Simulation summary

At the rSCAN level, β-K2CO3 (remark: doubtful: it includes the strain energy of another functional's geometry) shows an energy per atom referenced to the P63/mmc structure of -12.97 meV per atom.

According to GFN1-xTB (tight binding), Al4P3Bi in Amm2, orthorhombic has a volume per atom of 24.9 Å^3/atom.

At the GGA-PBE level, RuVSi4 in P4/mmm shows a DOS within ~0.2 eV of E_F of 0.483 states/eV per atom.

At the HSE level, ordered Zr1.5Ti0.5O3Se in Pm, monoclinic shows a calculated bandgap of 1.95 eV.

According to GGA-PBEsol, Na2Be3S4 in P-6m2 (+2.4% biaxial strain in the (0001) plane) has a unit cell dimension a of 7.124 Å, a c lattice constant of 4.227 Å, a theoretical density of 1.799 g/cm³, a nearest-neighbor distance averaged over all atoms of 2.240 Å, a d_min(S–first shell) of 2.031 Å and a maximum distance from S to its first-shell neighbors of 2.077 Å.

According to r²SCAN, Pb2TiSnO6 in R3m, rhombohedral has a calculated minimum direct band gap of 2.983 eV.

At the GGA-PBE level, HfTiN in Pmn2_1, orthorhombic shows a unit cell dimension a of 3.149 Å, a unit cell dimension b of 5.207 Å, a c lattice constant of 5.115 Å, a theoretical density of 9.518 g/cm³, a nearest-neighbor distance averaged over all atoms of 2.145 Å and a d_min(Hf–first shell) of 2.224 Å.

Experiment gives LaAl2 (Fd-3m) at ambient pressure a = 8.149 Å (powder XRD) and a density of 4.74 g/cm³ (X-ray density). At the GGA-PBEsol level, cubic Laves phase LaAl2 (external pressure of 1.5 GPa) shows a unit cell dimension a of 8.008 Å, a theoretical density of 4.989 g/cm³, a nearest-neighbor distance averaged over all atoms of 2.994 Å, a d_min(La–first shell) of 3.320 Å, a maximum distance from La to its first-shell neighbors of 3.468 Å and a relative volume change of -1.995 %.

At the GGA-PBE level, ordered Sn0.5Ge0.5 in Cm, monoclinic shows a volume per atom of 30.2 Å^3/atom.

According to GGA-PBE, GaAlNP in Pmm2, orthorhombic ((001) biaxial strain, ε = -0.5%) has a maximum distance from P to its first-shell neighbors of 2.315 Å and a relative change in the (001) interplanar spacing of 0.533 %.

At the r²SCAN level, NaReO4 in I41/a shows an electron effective mass m* of 2.98 m_e.

At the PET-MAD-S 1.6 (machine-learned potential) level, W3Ge2Si4 in Fmm2, orthorhombic ((010) biaxial strain, ε = +0.8%) shows a volume per atom of 14.1 Å^3/atom.

According to MEAM (force field), Fe4Co3Ni in Im-3m, cubic (remark: without LO-TO splitting) has a highest phonon wavenumber at q = 0 (without LO–TO splitting) of 306 1/cm.

At the revPBE level, a two-dimensional (2D) nanosheet of Hf3TaS3Se5 (under an in-plane biaxial strain of +1%) shows a DOS within ~0.2 eV of E_F of 0.291 states/eV per atom.

According to GGA-PBEsol, CuIn in R-3m, rhombohedral has a DOS within ~0.2 eV of E_F of 0.358 states/eV per atom and a ⟨v_F⟩ of 12.04 10⁵ m/s.

At the r²SCAN level, AsGa3N4 in P3m1, trigonal (in the InGa3N4 lattice) shows a nearest-neighbor distance averaged over all atoms of 1.966 Å and an average distance from the As site to its 4 nearest neighbors of 2.172 Å.

At the mBJ level, ordered MgZr0.5Ti0.5O3 in R3, rhombohedral shows a calculated minimum direct band gap of 4.364 eV.

Measurements on Ta (P-421m) find a volume of 18.44 Å³/atom (295 K, diffraction). At the rev-vdW-DF2 level, omega-Ta shows a volume per atom of 18.3 Å^3/atom.

According to vdW-DF-cx, Na5CoSO2 in P4/mmm, tetragonal ((001) biaxial strain, ε = -0.5%) has a maximum site-projected spin moment of 1.700 Bohr magnetons.

According to r²SCAN, a two-dimensional (2D) nanosheet of CaH2O2 has a valence band maximum below the vacuum level of 5.21 eV.

According to LDA, ordered HgSe0.5Te0.5 in P3m1, trigonal has a theoretical density of 8.241 g/cm³, a nearest-neighbor distance averaged over all atoms of 2.671 Å, a unit cell dimension a of 4.420 Å, a c lattice constant of 7.239 Å and an average distance from the Hg site to its 4 nearest neighbors of 2.711 Å.

According to GFN1-xTB (tight binding), rocksalt InN in Fm-3m, cubic (-0.75% [001] uniaxial strain) has a lowest zone-center optical phonon frequency (negative if imaginary) of 251.5 1/cm.

At the GGA-PBEsol level, delafossite CuRhO2 in R-3m, rhombohedral (-1.6% [1-100] uniaxial strain) shows an energy difference ΔE with respect to the unstrained lattice of 1.561 meV per atom and a tension-positive uniaxial stress of -2.272 GPa.

In the lab, MnSb2S4 (C2/m) shows a = 12.747, b = 3.799, c = 15.106 Å (single crystal, single-crystal X-ray diffraction, on the paper's own axes). In the lab, unstrained MnSb2S4 (Pnma) shows a density of 4.512 g/cm³ (single crystal, 295 K, X-ray density, single-crystal X-ray diffraction). According to r²SCAN+rVV10, monoclinic MnSb2S4 in C2/m (-1.5% biaxial strain in the (001) plane) has a unit cell dimension a of 12.38 Å, a unit cell dimension b of 3.744 Å, a c lattice constant of 15.30 Å, a theoretical density of 4.354 g/cm³, a nearest-neighbor distance averaged over all atoms of 2.515 Å and a d_min(Mn–first shell) of 2.507 Å.

At the GGA-PBEsol level, GdYbAl2O6 in P-3m1, trigonal (external pressure of 2.5 GPa) (remark: 4f moments left out) shows a maximum site-projected spin moment of 6.766 Bohr magnetons.

According to revPBE, Mn3S2Se in I-4m2, tetragonal (ISPIN = 1) has a volume per atom of 17.0 Å^3/atom.

When CuMnSb (F-43m) is measured, the ordered moment is 3.4 μB (for Mn, 10 K, time-of-flight neutron powder diffraction refinement). According to BLYP, CuMnSb in I-4m2, tetragonal has a DOS within ~0.4 eV of E_F of 0.374 states/eV per atom and a maximum site-projected spin moment of 3.871 Bohr magnetons.

According to BLYP, NaHgP in P6_3mc, hexagonal has an elastic stiffness c44 of 4.99 GPa and a Poisson's ratio (Voigt–Reuss–Hill average) of 0.296.

At the GGA-PBE level, LiNbO2S in Cc shows a calculated minimum direct band gap of 0.946 eV.

At the PBE+D3(BJ) level, ordered InSe0.25S0.75 in P3m1, trigonal shows a calculated bandgap of 0.67 eV.

At the EAM (force field) level, Fe2CoNi in P4mm, tetragonal shows a volume per atom of 11.4 Å^3/atom.

According to r²SCAN, α-Mg2SiO4 (external pressure of 5 GPa) has a hole conductivity effective mass (directional harmonic mean) of 2.077 m_e.